DFT results

When Li2NiMn3O8 (space group R-3m) (+0.5% equibiaxial strain in (0001)) is calculated with HSE06 (remark: not the ground state), the calculated energy gap is 2.22 eV. We ran HSE06@PBE on Sn2GeSiO8 (space group Cmm2) (-1.2% equibiaxial strain in (010)) and found that its calculated energy gap is 3.58 eV. We ran PBE+D3(BJ) on Sb4Se3SI4 (space group Pm) and found that its calculated energy gap is 1.29 eV. When wurtzite beryllium sulfide is calculated with HSE06@PBE, the calculated energy gap is 4.67 eV. When BeS (F-43m) is measured, the band gap is 5.5 eV. We ran HSE06@PBE on WMo3Te8 (space group P-6m2) and found that its calculated energy gap is 1.09 eV. When Li2Ca2SbAs (space group Pmm2) is calculated with revTPSS, the calculated energy gap is 0.00 eV. When lithium tantalate (space group P4/mbm) is calculated with PBEsol, the calculated energy gap is 2.35 eV. Experiment gives LiTaO3 (R3c) a band gap of 4.7 eV. When Sc2YN3 (space group I4/mmm) (using the Sc2InN3 cell parameters) is calculated with LDA, the calculated energy gap is 0.00 eV. We ran PBE on YSc2InN4 (space group I-4m2) (+2% (001) biaxial strain, out-of-plane dimension fixed) and found that its calculated energy gap is 0.80 eV. When ScGaO3 (space group P63/mmc) is calculated with r2SCANh, the calculated energy gap is 4.43 eV. When ScAl3O6 (space group R3) is calculated with PBEsol, the calculated energy gap is 5.17 eV. We ran optB88-vdW on Ca2CoAg (space group P4/mmm) and found that its calculated energy gap is 0.00 eV. We ran SCAN on hafnon (hafnium silicate) and found that its calculated energy gap is 5.98 eV. Experiment gives HfSiO4 (amorphous) a band gap of 6.0 eV. When an ultrathin sheet of WSSe is calculated with HSE06, the calculated energy gap is 2.40 eV. We ran r2SCAN+rVV10 on HfZr3O8 (space group Pmm2) (shear strain of +6.75% between the [100] and [010] directions) and found that its calculated energy gap is 4.34 eV. When BaSr2Ti3O9 (space group P4/mmm) is calculated with HSE03, the calculated energy gap is 2.91 eV. We ran PBEsol on Ga3AlO6 (space group Cm) (-2.25% (010) biaxial strain, out-of-plane dimension fixed) and found that its calculated energy gap is 3.07 eV. Measurements on Al0.5Ga1.5O3 (alloy, monoclinic beta, C2/m) find a band gap of 5.15 eV (film, XPS energy loss onset). When Hf8Al4CN3 (space group P-3m1) (+4.5% equibiaxial strain in (0001)) is calculated with PBEsol, the calculated energy gap is 0.00 eV. We ran GW (G0W0 from PBE) on Sn4S3Se5 (space group Cm) and found that its calculated energy gap is 1.15 eV. When IrCo2Ni (space group P-6m2) is calculated with PBEsol, the calculated energy gap is 0.00 eV. When WMoSe4 (space group P-6m2) is calculated with HSEsol, the calculated energy gap is 1.39 eV. In experiments on Mo0.5W0.5Se2 (monolayer, P63/mmc), the optical gap is 1.57 eV (monolayer, 300 K, photoluminescence). When Al3GaN4 (space group Pm-3m) is calculated with PBE, the calculated energy gap is 1.74 eV. Measurements on Al0.75Ga0.25N (alloy, wurtzite, P63mc) find a band gap of 5.25 eV (film, 300 K, deep-UV photoluminescence). We ran PBE on Ge2Sn9C (space group P3m1) and found that its calculated energy gap is 0.00 eV. When calcium nitride chloride (space group P-3m1) is calculated with LDA, the calculated energy gap is 2.09 eV. We ran GW (G0W0 from PBE) on TiZrO4 (space group P-4m2) and found that its calculated energy gap is 3.80 eV. In experiments on TiZrO4 (alloy, Pbcn), the band gap is 3.65 eV (diffuse reflectance at room temperature). When YScAl2N4 (space group P2/m) (-1.5% (001) biaxial strain, out-of-plane dimension fixed) is calculated with GW (G0W0 from PBE), the calculated energy gap is 1.37 eV. We ran HSE06 on Tl4AgInH8 (space group Cmmm) and found that its calculated energy gap is 0.00 eV. When GaAl (space group Cm) (shear strain of +2.25% between the [001] and [010] directions) is calculated with PBEsol, the calculated energy gap is 0.00 eV. We ran PBEsol on HfNi6Al (space group P4/mmm) and found that its calculated energy gap is 0.00 eV. We ran r2SCAN on TaZr2MoB8 (space group Pmmm) and found that its calculated energy gap is 0.00 eV. When GaGe (space group F-43m) is calculated with vdW-DF-cx, the calculated energy gap is 0.00 eV. When KRbMn2F6 (space group Fm-3m) is calculated with HSE06, the calculated energy gap is 5.31 eV.